{"formula": "Mg₂AgB₃", "sg": "Cmcm, No. 63", "xc": "r²SCAN", "calculated bandgap energy [eV]": 0.00}
{"formula": "Cu₂CdSiTe₂Se₂", "sg": "Fmm2, No. 42", "xc": "HSE06", "calculated bandgap energy [eV]": 1.18}
{"formula": "GaSiPN₄", "sg": "R3̄, No. 148", "xc": "HSE06", "calculated bandgap energy [eV]": 5.45}
{"formula": "Ge₄O₃Se₅", "sg": "P2, No. 3", "xc": "r²SCAN", "calculated bandgap energy [eV]": 1.81}
{"formula": "Be₂SiC₂", "sg": "P4₂/nmc, No. 137", "xc": "r²SCAN", "calculated bandgap energy [eV]": 1.25}
{"formula": "La₃Cu₃BiAs₃", "sg": "R3c, No. 161", "xc": "HSE06", "calculated bandgap energy [eV]": 0.49}
{"formula": "(ClF₂)(PF₆)", "sg": "Pcca, No. 54", "xc": "HSE06", "calculated bandgap energy [eV]": 5.44}
{"formula": "ReFe₃Si₄", "sg": "Im3̄m, No. 229", "xc": "r²SCAN", "calculated bandgap energy [eV]": 0.00}
{"formula": "BeGeN2", "sg": "Pmc21", "xc": "HSEsol", "calculated bandgap energy [eV]": 4.95, "experiment": "band gap 4.9 eV (powder, diffuse reflectance)"}
{"formula": "HgF2", "sg": "P42/mnm", "xc": "HSE06", "calculated bandgap energy [eV]": 2.87}
{"formula": "TaSbO5", "sg": "P-1", "xc": "DD-r²SCANH with spin-orbit coupling", "calculated bandgap energy [eV]": 5.32}
{"formula": "WMoSe₃S", "sg": "P3m1, No. 156", "xc": "HSE06", "calculated bandgap energy [eV]": 1.21}
{"formula": "CuZnVO₄", "sg": "C222₁, No. 20", "xc": "r²SCAN+U", "calculated bandgap energy [eV]": 0.97}
{"formula": "Li4MgPtS4", "sg": "C2/m", "xc": "HSEsol", "calculated bandgap energy [eV]": 2.19}
{"formula": "Th₅Pb₃B", "sg": "P6₃/mcm, No. 193", "xc": "r²SCAN", "calculated bandgap energy [eV]": 0.00}
{"formula": "ZrSnO₄", "sg": "Cmmm, No. 65", "xc": "r²SCAN", "calculated bandgap energy [eV]": 2.84}
{"formula": "MnFe₃", "sg": "Fm3̄m, No. 225", "xc": "r²SCAN", "calculated bandgap energy [eV]": 0.00}
{"formula": "Na2Zn17", "sg": "R-3m", "xc": "PBEsol", "calculated bandgap energy [eV]": 0.00}
{"formula": "WO₃", "sg": "Aea2, No. 41", "xc": "HSEsol", "calculated bandgap energy [eV]": 3.11, "experiment": "WO3 (P21/c): band gap 2.75 eV (crystalline)"}
{"formula": "CsInTe₂", "sg": "C2/c, No. 15", "xc": "HSE06", "calculated bandgap energy [eV]": 2.31, "experiment": "CsInTe2 (I4/mcm): band gap 2.16 eV"}
{"formula": "NdAsSe", "sg": "Amm2, No. 38", "xc": "HSE06", "remark": "4f levels left out", "calculated bandgap energy [eV]": 0.51}
{"formula": "NaNbS₂", "sg": "P6₃/mmc, No. 194", "xc": "HSE06", "calculated bandgap energy [eV]": 1.15}
{"formula": "Li₂PdSi", "sg": "P6₃/mmc, No. 194", "xc": "r²SCAN", "calculated bandgap energy [eV]": 0.00}
{"formula": "ScGeSe₃", "sg": "P3̄1m, No. 162", "xc": "r²SCAN+rVV10", "calculated bandgap energy [eV]": 1.18}
{"formula": "Au₂Sb₂TeSe", "sg": "Cc, No. 9", "xc": "r²SCAN+rVV10", "calculated bandgap energy [eV]": 0.26}
{"formula": "Bi₁₂PtIr₁₅Sb₅S₁₅", "sg": "R3, No. 146", "xc": "HSE06", "calculated bandgap energy [eV]": 1.07}
{"formula": "PtSnS", "sg": "Pca2₁, No. 29", "xc": "HSE06", "calculated bandgap energy [eV]": 1.02}
{"formula": "Si₂Te₃", "sg": "C2/c, No. 15", "xc": "HSE06", "calculated bandgap energy [eV]": 2.41, "experiment": "Si2Te3 (hexagonal, P-31c): band gap 1.89 eV"}
{"formula": "HgTe₂", "sg": "P4̄m2, No. 115", "xc": "r²SCAN+rVV10", "calculated bandgap energy [eV]": 0.00}
{"formula": "Sr₂CeO₄", "sg": "Pnma, No. 62", "xc": "HSE06", "calculated bandgap energy [eV]": 3.48}
{"formula": "Rb₂Li₂Mg₃H₅F₅", "sg": "Immm, No. 71", "xc": "r²SCAN+rVV10", "calculated bandgap energy [eV]": 4.35}
{"formula": "Si₇P₈", "sg": "C2/m, No. 12", "xc": "HSE06", "calculated bandgap energy [eV]": 1.17}